Zn3HgS3Se (R3m)
functional: B3LYP
remark: without LO-TO splitting
highest phonon wavenumber at q = 0 (without LO–TO splitting): 321 1/cm

Ti2PbCaO6 (Pmm2)
functional: DFT (r2SCAN)
remark: without LO-TO splitting
highest phonon wavenumber at q = 0 (without LO–TO splitting): 768 1/cm

FeV3 (Pm-3n), -0.75% biaxial strain in the (001) plane
functional: hybrid DFT (HSE06)
remark: without LO-TO splitting
highest phonon wavenumber at q = 0 (without LO–TO splitting): 378 1/cm

GaCdSbTe (R3m), +1.5% biaxial strain in the (0001) plane
functional: DFT (PBEsol)
remark: without LO-TO splitting
highest phonon wavenumber at q = 0 (without LO–TO splitting): 197 1/cm

Ni3La2Ge (P-6m2), +0.5% biaxial strain in the (0001) plane
functional: MACE-MPA-0 (machine-learned potential)
remark: without LO-TO splitting
highest phonon wavenumber at q = 0 (without LO–TO splitting): 206 1/cm

V2CO (I41/amd)
functional: HISS
remark: without LO-TO splitting
highest phonon wavenumber at q = 0 (without LO–TO splitting): 700 1/cm

anatase TiO2, +1.5% shear strain between [001] and [100]
functional: DFT (PBEsol)
remark: without LO-TO splitting
highest phonon wavenumber at q = 0 (without LO–TO splitting): 619 1/cm
experiment: unstrained TiO2 (anatase, I41/amd): highest zone-centre phonon = 639 cm⁻¹ (powder, Raman)

Zn5HgS4Te2 (R3)
functional: PET-MAD-S 1.6+D3(BJ) (machine-learned potential)
remark: without LO-TO splitting
highest phonon wavenumber at q = 0 (without LO–TO splitting): 317 1/cm